First-principles data

InGa3N3Sb (space group Cm); r²SCAN; E_f -0.14 eV/atom
Ga5Al2N7 (space group Imm2), Imm2 order with 48% unlike pairs; GFN1-xTB (tight binding); ΔE relative to the Imm2 ordered structure (29% unlike pairs) -11.94 meV per atom
MgSnSi2O7 (space group C2), at the lattice parameters of MgTiSi2O7; HSE06; calculated minimum direct band gap 5.935 eV; median optical excitation energy 14.13 eV
YTaN2O (space group Fmmm); mBEEF (remark: doubtful: it includes the strain energy of another functional's geometry); E_f -2.03 eV/atom
Mo2VSe4Te2 (space group P3m1); rev-vdW-DF2; net magnetic moment μ 0.10 μB/atom
ZnScBi (space group P4/nmm); MACE-MPA-0 (machine-learned potential) (remark: doubtful: it relaxed to a cell whose proportions differ from the given one's by over 8%); volume 23.5 Å3/atom
AuSi4Sb2 (space group C2/m); r2SCAN+SOC; DOS within ~0.2 eV of E_F 0.296 states/eV per atom
Ba3SnF2 (space group Cmcm), at 1 GPa; evGW0@r2SCAN; calculated minimum direct band gap 1.522 eV; median optical excitation energy 2.727 eV
Pt2Co5Cu (space group Cmmm); PBEsol+SOC; DOS within ~0.2 eV of E_F 1.206 states/eV per atom; largest local spin magnetic moment μ_spin 1.656 μ_B; maximum absolute m_orb over all atomic sites 0.084 μ_B
YScAl4 (space group Pmma); SevenNet-l3i5 (machine-learned potential); bulk modulus K 81 GPa
CsInCl3 (space group Pm-3m); PBEsol; calculated band gap 0.00 eV [expt.: CsInCl3 (charge-ordered distorted double perovskite, I4/m): optical gap = 2.9 eV (300 K, optical absorbance in diamond anvil cell)]
CB4Cl6O (space group R3m), at 1 GPa; optB88-vdW (remark: doubtful); direction-averaged hole mass m_h (harmonic mean) 6.219 m₀
Sn5C4O (space group R-3m); r²SCAN; calculated band gap 0.00 eV
BiAs7Te12 (space group Pm); HSE06+D3(BJ) (remark: doubtful: it includes the strain energy of another functional's geometry); E_f 0.06 eV/atom
Zr4NiPdGe2Si2 (space group Cm); r²SCAN; mean bond length between the Pd site and its 4 nearest neighbours 2.450 Å
ScPdSn (space group P-62m), uniaxially strained by -1% along [0001]; LAK; DOS within ~0.2 eV of E_F 0.304 states/eV per atom
TaRuCoGa (space group F-43m); OFR2; calculated band gap 0.00 eV
Cu8In2SnPbSb4 (space group Cmmm); PBEsol (remark: doubtful: it relaxed to a cell whose proportions differ from the given one's by over 8%); volume 19.2 Å3/atom
Rb2ZnH4 (space group I4/mmm); PBEsol; volume 15.6 Å3/atom
Sc3Ag2In (space group P4/mmm); PET-OMat-S (machine-learned potential); arithmetic mean of the Voigt and Reuss shear moduli 30.12 GPa; Hill-averaged Young's modulus 79.49 GPa; c11 94.24 GPa; c12 61.15 GPa; c13 64.72 GPa; c33 92.02 GPa
La2SmAg (space group I4/mmm); PBEsol (remark: not the ground state); calculated band gap 0.00 eV
Ta3NbRu4 (space group I4/mmm), uniaxially strained by +1.6% along [110]; LDA; DOS within ~0.2 eV of E_F 0.874 states/eV per atom
Hf2TlC (space group P63/mmc), -3% uniaxial strain along [0001]; HSE06; calculated band gap 0.00 eV
Pb3ZnSTe3 (space group R3m); PET-OMat-S (machine-learned potential); volume 39.2 Å3/atom
C3H5N9 (space group P-1), at a pressure of 1.5 GPa; rVV10; CBM effective mass 2.00 m₀
delafossite RhPdO2, uniaxially strained by -0.8% along [0001]; MACE-MPA-0 (machine-learned potential); volume 12.6 Å3/atom
V7Cr (space group I4/mmm); PBEsol; volume 12.7 Å3/atom
Ti3Co5 (space group Cmmm); PBEsol; DOS within ~0.2 eV of E_F 0.676 states/eV per atom; spin polarisation near the Fermi level -14.48 %; largest local spin magnetic moment μ_spin 0.332 μ_B
yttrium hexaboride (YB6) (space group Pm-3m), (110) biaxial strain, ε = +1%; vdW-DF-cx; DOS within ~0.2 eV of E_F 0.124 states/eV per atom
platinum disulphide (PtS2) (space group R-3m), at a pressure of 6 GPa; DD-r2SCANH; calculated minimum direct band gap 1.663 eV
trizinc divanadate (Zn3V2O8) (space group R-3m), (0001) biaxial strain, ε_∥ = +2%, ε_⊥ = 0; PBEsol; strain energy per atom 6.434 meV per atom; average in-plane normal stress (+ tensile, − compressive) 5.251 GPa
WPd2Pt (space group I4/mmm); MS-B86bl; DOS within ~0.2 eV of E_F 0.552 states/eV per atom; average Fermi velocity 4.796 10⁵ m/s